{"formula": "Ga2AsBi", "sg": "P-4m2, No. 115", "case": "under an applied pressure of 1 GPa", "xc": "optB86b-vdW", "volume [Å³ per atom]": 22.4}
{"formula": "BiAuS2", "sg": "P3m1, No. 156", "xc": "PBE+D3(BJ)", "volume [Å³ per atom]": 26.3}
{"formula": "hexagonal MoP", "case": "under an applied pressure of 1.5 GPa", "xc": "SevenNet-0 (machine-learned potential)", "volume [Å³ per atom]": 14.5, "lab value": "MoP (P-6m2) at ambient pressure: volume = 14.35 Å³/atom (diffraction)"}
{"formula": "Mo3Ag", "sg": "Cmmm, No. 65", "xc": "GGA-PBE", "volume [Å³ per atom]": 16.2}
{"formula": "Mg3CdZn4O8", "sg": "Pm", "xc": "SevenNet-0 (machine-learned potential)", "volume [Å³ per atom]": 12.9}
{"formula": "NbTaO5", "sg": "Pm, No. 6", "case": "+1.2% isotropic strain within the (001) plane", "xc": "GGA-PBEsol", "volume [Å³ per atom]": 14.0}
{"formula": "WMoS3Se", "sg": "P3m1", "xc": "DFT-LDA", "volume [Å³ per atom]": 17.7}
{"formula": "GeSi3O8", "sg": "Pmmm", "case": "at 10 GPa", "xc": "GGA-PBEsol", "volume [Å³ per atom]": 8.0}
{"formula": "Bi2SrO6", "sg": "P-31m, No. 162", "xc": "GGA-PBEsol", "volume [Å³ per atom]": 15.9, "lab value": "volume = 15.77 Å³/atom (diffraction)"}
{"formula": "VGe2", "sg": "Pnma, No. 62", "xc": "GGA-PBE", "volume [Å³ per atom]": 15.6}
{"formula": "TiO2-II", "sg": "Pbcn", "xc": "r2SCAN meta-GGA", "volume [Å³ per atom]": 10.3, "lab value": "TiO2 (P42/mnm): volume = 10.39 Å³/atom (diffraction)"}
{"formula": "ordered Sc0.5In0.5N", "sg": "R-3m, No. 166", "case": "+3% isotropic strain within the (11-20) plane", "xc": "GGA-PBEsol", "volume [Å³ per atom]": 12.4}
{"formula": "AlN", "sg": "F-43m, No. 216", "case": "uniaxial strain ∥ [001]: -2%", "xc": "CHGNet 0.3.0+D3(BJ) (machine-learned potential)", "volume [Å³ per atom]": 10.4, "lab value": "unstrained AlN (P63mc): volume = 10.43 Å³/atom (diffraction)"}
{"formula": "Al2ScN3", "sg": "P3m1, No. 156", "xc": "MACE-MPA-0+D3(BJ) (machine-learned potential)", "volume [Å³ per atom]": 11.7}
{"formula": "Ge3HfO8", "sg": "Immm", "xc": "MACE-MPA-0 (machine-learned potential)", "volume [Å³ per atom]": 10.5}
{"formula": "α-quartz SiO2", "sg": "P3221", "xc": "MACE-MPA-0 (machine-learned potential)", "volume [Å³ per atom]": 13.4, "lab value": "volume = 12.55 Å³/atom (diffraction)"}
{"formula": "HAlO2", "sg": "Pmn21", "xc": "GGA-PBEsol", "volume [Å³ per atom]": 7.0, "lab value": "volume = 7.05 Å³/atom (diffraction)"}
{"formula": "cubic perovskite TiPbO3", "case": "under an applied pressure of 8 GPa", "xc": "GGA-PBE", "volume [Å³ per atom]": 12.0, "lab value": "TiPbO3 (P4mm) at ambient pressure: volume = 12.68 Å³/atom (298 K, diffraction)"}
{"formula": "KHAs2O6", "sg": "P2_1/c, No. 14", "case": "+2.4% isotropic strain within the (100) plane", "xc": "PET-OMat-S (machine-learned potential)", "volume [Å³ per atom]": 14.5, "lab value": "unstrained KHAs2O6 (P21/c): volume = 13.29 Å³/atom (293 K, diffraction)"}
{"formula": "PdCo2Mn", "sg": "P4mm, No. 99", "xc": "GGA-PBE", "volume [Å³ per atom]": 12.9}
{"formula": "PbIr", "sg": "R-3m, No. 166", "xc": "r2SCAN meta-GGA", "volume [Å³ per atom]": 19.8, "lab value": "PbIr (P63/mmc): volume = 19.21 Å³/atom (diffraction)"}
{"formula": "SnZrBa2O6", "sg": "Fm-3m, No. 225", "xc": "DFT-LDA", "volume [Å³ per atom]": 13.9}
{"formula": "MnHgS2", "sg": "P3m1, No. 156", "xc": "GGA-PBE", "remark": "not the ground state", "volume [Å³ per atom]": 24.4}
{"formula": "ZrPtSiP", "sg": "P4/nmm", "xc": "MACE-MPA-0 (machine-learned potential)", "volume [Å³ per atom]": 16.3}
{"formula": "SnZnO2", "sg": "Pm, No. 6", "xc": "PET-OMat-S (machine-learned potential)", "volume [Å³ per atom]": 16.2}
{"formula": "rutile-type ZrO2", "case": "+1.2% isotropic strain within the (001) plane", "xc": "GGA-PBE", "volume [Å³ per atom]": 13.3, "lab value": "unstrained ZrO2 (P21/c): volume = 11.70 Å³/atom (diffraction)"}
{"formula": "ZrSe2", "sg": "P4_2/nmc, No. 137", "xc": "r2SCAN meta-GGA", "volume [Å³ per atom]": 24.1}
{"formula": "VO", "sg": "I4/mmm", "case": "at 8 GPa", "xc": "rSCAN", "volume [Å³ per atom]": 9.6, "lab value": "VO (Fm-3m) at ambient pressure: volume = 8.57 Å³/atom (diffraction)"}
{"formula": "α-Cr2O3", "case": "uniaxial strain ∥ [0001]: -2.25%", "xc": "rigid-ion Morse (force field)", "volume [Å³ per atom]": 9.7, "lab value": "unstrained Cr2O3 (R-3c): volume = 9.66 Å³/atom (diffraction)"}
{"formula": "simple cubic As", "xc": "DFT-LDA", "volume [Å³ per atom]": 19.8, "lab value": "As (R-3m): volume = 21.30 Å³/atom (4 K, diffraction)"}
{"formula": "ordered In0.5Al0.5Bi", "sg": "P-4m2, No. 115", "case": "+0.8% isotropic strain within the (001) plane", "xc": "DFT-LDA", "volume [Å³ per atom]": 34.3}
{"formula": "L12 FePt3", "sg": "Pm-3m", "xc": "revPBE", "remark": "not the ground state", "volume [Å³ per atom]": 15.1, "lab value": "volume = 14.42 Å³/atom (diffraction)"}